{"compound": "beta-Al2TiO5", "space_group": "Cmcm", "system": "-0.75% biaxial strain in the (100) plane", "method": "PET-MAD-S 1.6 (machine-learned potential)", "energy relative to the unstrained structure [meV atom⁻¹]": 1.133, "⟨σ∥⟩ (tension positive) [GPa]": -2.421}
{"compound": "LuTaN2", "space_group": "P63/mmc", "method": "HSE06", "volume [Å^3/atom]": 11.5}
{"compound": "BaPb2F6", "space_group": "Immm", "method": "PBEsol", "lowest zone-centre optic mode frequency (negative when imaginary) [cm-1]": 45.19, "mean clamped-ion dielectric constant": 3.048, "mean long-wavelength refractive index": 1.746}
{"compound": "Y3GaSe2", "space_group": "Immm", "system": "(001) biaxial strain, ε = -1%", "method": "optB88-vdW", "average DOS within approximately ±0.2 eV of the Fermi level [states/eV per atom]": 0.232}
{"compound": "La3AgO6", "space_group": "P2/m", "method": "r2SCAN", "ΔEf [eV/atom]": -2.86}
{"compound": "V6Mo3TiCr2", "space_group": "Immm", "method": "HSE06", "theoretical bandgap [eV]": 0.00}
{"compound": "molybdenum mononitride", "space_group": "P63/mmc", "method": "MACE-MPA-0 (machine-learned potential)", "lowest zone-centre optic mode frequency (negative when imaginary) [cm-1]": 105.3}
{"compound": "cubic cesium cadmium chloride", "method": "SevenNet-0+D3(BJ) (machine-learned potential)", "lowest zone-centre optic mode frequency (negative when imaginary) [cm-1]": 42.97}
{"compound": "Pb5Si3", "space_group": "Cm", "method": "HSE06", "average DOS within approximately ±0.2 eV of the Fermi level [states/eV per atom]": 0.115}
{"compound": "4H-Cu", "space_group": "P63/mmc", "method": "HSE06", "volume [Å^3/atom]": 12.0, "lab value": "Cu (Fm-3m): volume = 11.81 Å³/atom (diffraction)"}
{"compound": "In2ZrF6", "space_group": "P-3m1", "method": "HSE06", "theoretical direct gap Eg,dir [eV]": 4.517}
{"compound": "Ga2B6N5P3", "space_group": "P3m1", "method": "PBEsol", "remark": "without LO-TO splitting", "highest optical phonon frequency at Γ [cm-1]": 1096}
{"compound": "Al2PSb", "space_group": "P3m1", "method": "PET-OMat-S (machine-learned potential)", "volume [Å^3/atom]": 25.2}
{"compound": "InGaAl3Sb5", "space_group": "Imm2", "method": "PET-OMAD-S (machine-learned potential)", "volume [Å^3/atom]": 30.0}
{"compound": "magnesium silicon nitride", "space_group": "Cm", "method": "vdW-DF2", "volume [Å^3/atom]": 11.1}
{"compound": "Ca2NI", "space_group": "P63/mmc", "system": "at 1 GPa", "method": "PBEsol", "lowest zone-centre optic mode frequency (negative when imaginary) [cm-1]": 54.32, "mean clamped-ion dielectric constant": 5.891, "mean long-wavelength refractive index": 2.427, "signed birefringence (nε − nω)": 0.015}